Computed values

Q: What does DFT-r2SCAN give for TaW4Cr4 (I4/mmm) (at 6 GPa)?
A: The lattice constant a is 9.089 Å, the lattice constant c is 3.034 Å, the density is 14.90 g/cm³, the mean distance to the nearest neighbour is 2.581 Å, the shortest distance from Cr to its first shell of neighbours is 2.550 Å and the longest distance from Cr to its first shell of neighbours is 3.094 Å.

Q: What does DFT-PBEsol give for Ga2Al4AsBi5 (P3m1)?
A: The lattice constant a is 4.413 Å, the lattice constant c is 21.55 Å, the density is 6.246 g/cm³, the mean distance to the nearest neighbour is 2.670 Å, the shortest distance from As to its first shell of neighbours is 2.476 Å and the longest distance from As to its first shell of neighbours is 2.625 Å.

Q: What does DFT-HSE06 give for Hf1 Sb1 Sc1 (P4/nmm)?
A: The calculated band gap is 0.0 eV.

Task: estimate the DFT-r2SCAN result for Cd1 Cs2 O4 Ti1 (I-4) (remark: doubtful).
Answer: hole mass (harmonic mean over directions) 2.810 m_e

Task: estimate the optB88-vdW result for Cs1 Rh1 S2 (R3m).
Answer: bulk modulus 68 GPa

Q: What does HSEsol give for a sheet of Mo2S2SeTe?
A: The calculated band gap is 1.8 eV.

Task: estimate the DFT-PBEsol result for rambergite (manganous sulfide) (under 0.5 GPa pressure) (remark: not the ground state).
Answer: change in volume -1.100 %

Experimentally, unstrained Mg2Si (Fm-3m) has a highest zone-centre phonon of 266.9 cm⁻¹ (300 K, infrared-active TO mode).
Q: What does DFT-PBEsol give for antifluorite dimagnesium silicide (+1.6% uniaxial strain parallel to [111]) (remark: without LO-TO splitting)?
A: The highest zone-center phonon frequency is 283 cm⁻¹.

Q: What does r²SCAN+SOC give for Ni1 Ru1 (Pm-3m)?
A: The density of states within about 0.2 eV of the Fermi level is 1.092 states/eV per atom.

Q: What does DFT-r2SCAN give for Co1 N2 O8 Sr2 (C2/m)?
A: The volume is 13 Å³ per atom.

Q: What does DFT-HSE06 give for ScCo2Si2 (I4/mmm)?
A: The density of states within about 0.4 eV of the Fermi level is 0.261 states/eV per atom.

Task: estimate the DFT-HSE06 result for CoPd4In3 (P2/m) (-0.8% biaxial strain in the (001) plane).
Answer: calculated band gap 0.0 eV

Q: What does DFT-r2SCAN give for Fe1 Mn1 (P-3m1)?
A: The formation energy is 0.6 eV per atom.

Task: estimate the GW (G0W0 from PBE) result for Cd2 In1 Li1 Se4 (I-42m).
Answer: calculated band gap 2.1 eV

Task: estimate the WC result for MoRh8 (I4/mmm) (-2% biaxial strain in the (001) plane).
Answer: calculated band gap 0.0 eV

In the lab, Mg2GeO4 (spinel, Fd-3m) shows an optical gap of 5.1 eV (film, spectroscopic ellipsometry).
Task: estimate the DFT-HSE06 result for spinel magnesium orthogermanate.
Answer: calculated band gap 5.3 eV

Q: What does DFT-HSE06 give for Co2 Cu1 Pd2 (I4mm)?
A: The density of states within about 0.2 eV of the Fermi level is 0.358 states/eV per atom, the spin polarisation near the Fermi level is -29.05 % and the largest spin moment on one atom is 2.269 μB.

Task: estimate the DFT-HSE06 result for Hg1 Mg3 Se8 Zn4 (P3m1).
Answer: mean electron effective mass 0.15 electron masses

Q: What does DFT-HSE06 give for CuAl2PTe2 (I-4m2)?
A: The formation energy is -0.5 eV per atom.

Measurements on Nb2O5 (orthorhombic T-phase, Pbam) find a band gap of 3.42 eV (powder, UV-vis spectroscopy).
Q: What does HSE06+D3(BJ) give for R-Nb2O5 (C2/m)?
A: The calculated band gap is 3.8 eV.

Q: What does DFT-r2SCAN give for As1 La2 N1 (P4/mmm)?
A: The volume is 25 Å³ per atom.

Q: What does PET-MAD-S 1.6 (machine-learned potential) give for Nb1 Pt1 S6 Ta1 (Cm) (remark: doubtful: it includes the strain energy of another functional's geometry)?
A: The formation energy is -0.9 eV per atom.

Q: What does DFT-PBEsol give for Fe1 Pd9 Zn2 (P4/mmm)?
A: The formation energy is -0.2 eV per atom.

Task: estimate the DFT-r2SCAN result for Nb1 W8 (I4/mmm).
Answer: calculated band gap 0.0 eV

Q: What does revTPSS give for Al2 As3 In2 N1 (Pmm2) (+2% uniaxial strain parallel to [001])?
A: The density of states within about 0.2 eV of the Fermi level is 0.033 states/eV per atom.

Task: estimate the DFT-PBEsol result for tetragonal strontium nickel tungstate (uniaxial [001] strain of +2%, laterally clamped) (remark: doubtful).
Answer: hole mass (harmonic mean over directions) 0.779 m_e

Q: What does mBEEF give for chalcopyrite magnesium silicon arsenide?
A: The volume is 23 Å³ per atom.

Task: estimate the r²SCAN+D3(BJ) result for Hf2 S2 Se4 V1 (Cm).
Answer: shortest distance from Se to its first shell of neighbours 2.530 Å and longest distance from Se to its first shell of neighbours 2.713 Å

Task: estimate the DFT-HSE06 result for V4N (Pm-3m) (+1% biaxial strain in the (110) plane, other dimensions held).
Answer: density of states within about 0.2 eV of the Fermi level 0.731 states/eV per atom, energy relative to the unstrained cell 2.861 meV/atom and mean in-plane stress, positive in tension 3.759 GPa

Task: estimate the DFT-HSE06 result for NiAs-type baria (under 4 GPa pressure) (remark: doubtful: two programs disagree under PBEsol).
Answer: hole mass (harmonic mean over directions) 1.017 m_e

Experiment gives unstrained AgSbS2 (miargyrite, C2/c) a band gap of 1.7 eV.
Q: What does r²SCAN+rVV10 give for α-silver antimony disulfide (C2/c) ((100) plane strained biaxially by +2.4%, remaining dimensions unchanged)?
A: The calculated band gap is 1.6 eV.

Task: estimate the r²SCAN+D3(BJ) result for Hf1 Se6 Sn1 Ta1 (Cm).
Answer: density of states within about 0.2 eV of the Fermi level 0.235 states/eV per atom